Simulation summary

Formula, Symmetry, Case, measured, Method, Remark, Result
trigonal K3F2Cl, P-3m1, -, -, DFT-r2SCAN, -, cell volume per atom 22 Å3/atom
CuAl2-type diiron boride, -, under 8 GPa, "Fe2B (tetragonal CuAl2-type, I4/mcm) at ambient pressure: ordered moment 1.9 μB (for Fe)", DFT-r2SCAN, -, DOS within ~0.2 eV of E_F 0.476 states/eV per atom; spin polarization around the Fermi energy -46.06 %; maximum atom-resolved spin moment 2.440 μ_B
orthorhombic MgCdHf2O6, Amm2, -, -, DFT (LDA), doubtful: it includes the strain energy of another functional's geometry, mixing energy relative to CdHfO3 and MgHfO3 in the Cmcm structure 6.467 meV/atom
tetragonal RbCaH2F, P4/mmm, -, -, N12, -, theoretical E_g^dir 3.053 eV
Ni5Pb, R32, on the lattice of Pd5Pb, -, PBEsol+SOC, -, net magnetization 0.3 μB per atom
cubic Rh7Ga, Fm-3m, under uniaxial strain of +2.4% in the [001] direction, -, GFN1-xTB (tight binding), -, cell volume per atom 14 Å3/atom
rhombohedral InAl3PSb3, R3m, -, -, rSCAN, doubtful: it includes the strain energy of another functional's geometry, ΔH_f -0.3 eV atom⁻¹
rhombohedral Cs2K2ZnSb2, R-3m, -, -, SOGGA, -, ΔH_f -0.4 eV atom⁻¹
tetragonal NbTa2Mo5, I4/mmm, -, -, DFT-HSE06, -, DOS within ~0.2 eV of E_F 0.408 states/eV per atom
monoclinic Hf2Zr2Co4ZnCd, C2, -, -, rev-vdW-DF2, -, DOS within ~0.4 eV of E_F 0.890 states/eV per atom
cubic TaIr7, Fm-3m, -, -, DFT-HSE06, -, theoretical band gap E_g 0.0 eV
delafossite silver indium oxide, R-3m, under uniaxial strain of -3% in the [11-20] direction, -, DFT-r2SCAN, -, elastic strain energy 6.195 meV/atom; uniaxial tensile stress (negative in compression) -4.555 GPa
rhombohedral Ni6In5Sn, R32, +1.5% [0001]/[1-100] shear strain, -, DFT-HSE06, -, DOS within ~0.4 eV of E_F 0.349 states/eV per atom; elastic strain energy 0.591 meV/atom; shearing stress (τ) 0.750 GPa
trigonal Cd2Zn2SeTe3, P3m1, -, -, DFT-PBEsol, -, G_VRH 16.70 GPa; VRH Young's modulus 44.70 GPa; C11 66.30 GPa; C12 34.71 GPa; C13 30.99 GPa; C33 90.72 GPa
tetragonal Ti2PdIn, P4/mmm, -, -, PBEsol+DMFT, -, maximum dynamically screened moment of a d shell in the paramagnetic state 0.371 μ_B; largest unscreened (instantaneous) d-shell local moment 1.693 μ_B; quasi-particle mass in units of the bare band mass 1.368
Ag2Ga2S3Te, C2, "+3% biaxial strain in the (001) plane, other dimensions held", -, PBEsol+D3(BJ), -, theoretical band gap E_g 0.6 eV
tetragonal YZrZnCd, I4/mmm, -, -, PET-MAD-S 1.6 (machine-learned potential), -, cell volume per atom 22 Å3/atom
orthorhombic Ga2Al2As3Sb, Cmm2, -, -, r²SCAN+D3(BJ), -, m_e* 0.10 m_0
Pb2ZnSSe2, P-3m1, -, -, PET-OMat-S (machine-learned potential), -, compression modulus 53 GPa
tetragonal Sr2Pd, I4/mcm, -, -, DFT-PBEsol, -, C33 42.15 GPa; C44 10.06 GPa; direction-averaged Drude plasma frequency 2.666 eV; ω_p (basal plane) 2.593 eV; c-axis Drude plasma frequency 2.805 eV; ρ_0λ averaged over transport directions 29.25 10⁻¹⁶ Ω m²
2H delafossite silver aluminate, -, "biaxially strained by +2% in the (0001) plane, cell otherwise fixed", -, DFT-PBEsol, -, theoretical E_g^dir 2.594 eV
monoclinic Zn2CdHgS3Se, Pm, (001) plane strained biaxially by -2.4%, -, DFT-HSE06, -, cell volume per atom 23 Å3/atom
hexagonal cesium magnesium iodide (CsMgI3), P63/mmc, -, "band gap 4.8 eV (CsNiCl3 type, approximate value)", DFT-HSE06, -, theoretical band gap E_g 4.3 eV
HP1-silicon disulfide, -, "ε = +2.4% along [010], all other strain components zero", -, rVV10, -, lowest zone-center optical phonon frequency (negative if imaginary) 77.73 cm-1